Task: estimate the LDA result for 2H-silicon (under biaxial strain of +2% in the (11-20) plane, other dimensions fixed) (remark: without LO-TO splitting).
Answer: highest optical phonon frequency at Γ 491 cm^-1
As measured, unstrained Si (4-layer polytype, P63/mmc) has a highest zone-centre phonon of 516 cm⁻¹ (powder, Raman at room temperature).

Q: What does r²SCAN give for Ba2CuO2F2 in I4/mmm, tetragonal ([110]–[001] shear strain: +1.8%) (remark: without LO-TO splitting)?
A: The highest optical phonon frequency at Γ is 530 cm^-1.

Q: What does r²SCAN give for hexagonal MnCoGe (+2.4% biaxial strain parallel to (10-10)) (remark: without LO-TO splitting)?
A: The highest optical phonon frequency at Γ is 279 cm^-1.

Task: estimate the SevenNet-0 (machine-learned potential) result for Ta5Mo in P-3m1 (remark: without LO-TO splitting).
Answer: highest optical phonon frequency at Γ 133 cm^-1

Task: estimate the r²SCAN result for mercury telluride in P3_221, trigonal (+1% biaxial strain parallel to (11-20)) (remark: without LO-TO splitting).
Answer: highest optical phonon frequency at Γ 178 cm^-1
Experimentally, HgTe (zinc blende, F-43m) has a highest zone-centre phonon of 116 cm⁻¹ (film, 1.5 K, resonant Raman scattering).

Task: estimate the r²SCAN result for Ba2ZrSnO6 in Fm-3m, cubic (at 2 gigapascals) (remark: without LO-TO splitting).
Answer: highest optical phonon frequency at Γ 793 cm^-1

Q: What does r²SCAN give for BaAgGa3 in I4mm, tetragonal (+1.6% biaxial strain parallel to (001)) (remark: without LO-TO splitting)?
A: The highest optical phonon frequency at Γ is 162 cm^-1.

Task: estimate the GGA-PBEsol result for Pb2Ge3C in Cm (remark: without LO-TO splitting).
Answer: highest optical phonon frequency at Γ 598 cm^-1